Compound; Symmetry; System; lab value; Method; Remark; Result
Ni3MgC; Pm-3m, #221; -; -; PBE; -; volume 11.1 Å³ per atom
diaspore (AlO(OH)); Pnma; -; a = 9.421, b = 2.845, c = 4.401 Å (diffraction, on the paper's own axes); LDA; -; "lattice constant a 9.322 Å; lattice constant b 2.819 Å; lattice constant c 4.309 Å"
SbF3; Ama2; -; formation enthalpy -915.5 kJ/mol (orthorhombic, 298 K); vdW-DF2; -; formation energy -2.52 eV per atom
Ba2B10O17; P-1; -; -; revPBE+D3; -; "lattice constant a 6.773 Å; lattice constant b 9.945 Å; lattice constant c 10.197 Å; cell angle α 76.39 degrees; cell angle β 83.00 degrees; cell angle γ 73.42 degrees"
AlSb; -; -; C44 41.6 GPa (cubic ZnS structure); vdW-DF2; -; "elastic constant C33 67.1 GPa; elastic constant C44 34.5 GPa; elastic constant C66 34.5 GPa"
Bi3TeO9B; P6_3, #173; on the r2SCAN structure; -; DD-r2SCANH with spin-orbit coupling; -; computed band gap 4.31 eV
Pb2KCl5; P2_1/c, #14; -; shear modulus 11.1 GPa (G55, approximate), Young's modulus 24.9 GPa (single crystal, E2, along axis 2, approximate); PBE; it relaxed far from the starting structure; "isotropic shear modulus 9.05 GPa; isotropic Young's modulus 22.8 GPa; isotropic Poisson's ratio 0.261; elastic constant C11 33.4 GPa; elastic constant C12 9.3 GPa; elastic constant C13 15.1 GPa"
TiCoO3; R-3, #148; -; highest zone-centre phonon 693 cm⁻¹ (ilmenite, single crystal, 300 K, polarized Raman scattering); r2SCAN+U; without LO-TO splitting; highest zone-center phonon frequency 694 cm⁻¹
In2Na2GeSe6; Cc, #9; on the r2SCAN+rVV10 structure; band gap 2.47 eV (monoclinic); G0W0@HSE06; -; computed least direct gap 3.20 eV
ZnSeO3; Pbca; -; volume 13.40 Å³/atom (diffraction); BLYP; -; volume 16.7 Å³ per atom
monoclinic Li2ZrO3; C2/c; -; a = 5.427, b = 9.031, c = 5.423 Å (powder X-ray diffraction, on the paper's own axes); PBE; -; "lattice constant a 5.457 Å; lattice constant b 9.073 Å; lattice constant c 5.456 Å; cell angle β 112.79 degrees"
alpha-ZrSi; Pnma; -; formation enthalpy -37 kcal/mol (FeB type, 298 K); BLYP; -; formation energy -0.72 eV per atom
D022 Al3V; -; -; formation enthalpy -111 kJ/mol (at 298 K, by calorimetry); PBE+D3; -; formation energy -0.29 eV per atom
vacancy-ordered double perovskite Cs2TeBr6; -; -; a = 10.869 Å (powder, synchrotron X-ray diffraction); rev-vdW-DF2; -; lattice constant a 10.900 Å
Ag2KSbS4; I-42m, #121; on the r2SCAN+rVV10 structure; -; PBEsol with ACBN0's U's; -; computed band gap 0.97 eV
SbAs; R3m; -; -; revPBE; -; formation energy 0.03 eV per atom
α-Ti3SiC2; -; -; -; HSE06+D3; -; net magnetic moment 0.00 μB per atom
MgZn2-type Fe2Sc; -; -; net moment 0.773 μB/atom (at 4 K, from magnetisation isotherms, on a powder); optB86b-vdW; -; net magnetic moment 0.84 μB per atom
rock-salt BaO; Fm-3m; -; formation enthalpy -558 kJ/mol (298 K); r2SCAN+rVV10; -; formation energy -2.83 eV per atom
Ga2BaSi2O8; C2/c, #15; -; -; revPBE+D3; -; electronic permittivity 2.84
cubic MnKF3; -; -; bulk modulus 64 GPa (cubic perovskite, 298 K, Murnaghan equation of state fit, X-ray diffraction under pressure); optB86b-vdW; -; bulk modulus 65 GPa
cubic Laves phase Co2Hf; -; on the r2SCAN structure; formation enthalpy -118.2 kJ/mol (298 K, direct synthesis calorimetry); RPA; from ferromagnetic hcp Co; formation energy -0.26 eV per atom
tetragonal BaO2; I4/mmm, #139; -; a = 3.816, c = 6.851 Å (C11, tetragonal); revPBE; -; "lattice constant a 3.866 Å; lattice constant c 7.070 Å"
alpha-Ta2C; P-3m1; -; a = 3.105, c = 4.944 Å (hcp); vdW-DF3-opt2; -; "lattice constant a 3.107 Å; lattice constant c 4.937 Å"
Co3O4; Fd-3m, #227; -; shear modulus 83.7 GPa (polycrystal, 295 K, resonant ultrasound spectroscopy), Young's modulus 219 GPa (polycrystal, 295 K, resonant ultrasound spectroscopy), Poisson's ratio 0.308 (polycrystal, 295 K, resonant ultrasound spectroscopy); PBE0; -; "isotropic shear modulus 97.8 GPa; isotropic Young's modulus 258 GPa; isotropic Poisson's ratio 0.317; elastic constant C11 328 GPa; elastic constant C12 188 GPa; elastic constant C13 188 GPa"
BaZnP2O7; P-1; -; -; revPBE; -; electronic permittivity 2.80
normal spinel Al2MgO4; -; -; volume 9.87 Å³/atom (diffraction); r2SCAN+rVV10; -; volume 9.4 Å³ per atom
fluorite-type PbF2; -; -; bulk modulus 63 GPa (cubic, 296 K, adiabatic); B3LYP; -; bulk modulus 68 GPa
NiB; Cmcm, #63; -; volume 8.02 Å³/atom (diffraction); BEEF-vdW; -; volume 8.2 Å³ per atom
InP; -; -; shear modulus 34.3 GPa (isotropic average of measured elastic constants), Young's modulus 89 GPa, Poisson's ratio 0.292 (isotropic average of measured elastic constants), C11 102.2 GPa (zinc-blende, single crystal, 298 K, average of three measurements, ultrasound velocity), C12 56.1 GPa (zincblende, 300 K); PBE+D3; -; "isotropic shear modulus 31.3 GPa; isotropic Young's modulus 80.8 GPa; isotropic Poisson's ratio 0.293; elastic constant C11 91.7 GPa; elastic constant C12 51.8 GPa; elastic constant C13 51.8 GPa"
brownmillerite Co2Sr2O5; Ima2, #46; -; ordered moment 3.12 μB (for Co, give or take 0.13, the larger of two, on the octahedral site, at 10 K, by neutron diffraction, on a powder); revPBE+D3; -; "spin moment of Co 2.46 μB; spin moment of O 0.34 μB"
CuCa2O3; Immm, #71; -; ordered moment 0.09 μB (quasi one-dimensional corner-sharing Cu-O chain structure, single crystal, for Cu, zero-field muon spin relaxation); HSE06+D3; -; spin moment of Cu 0.64 μB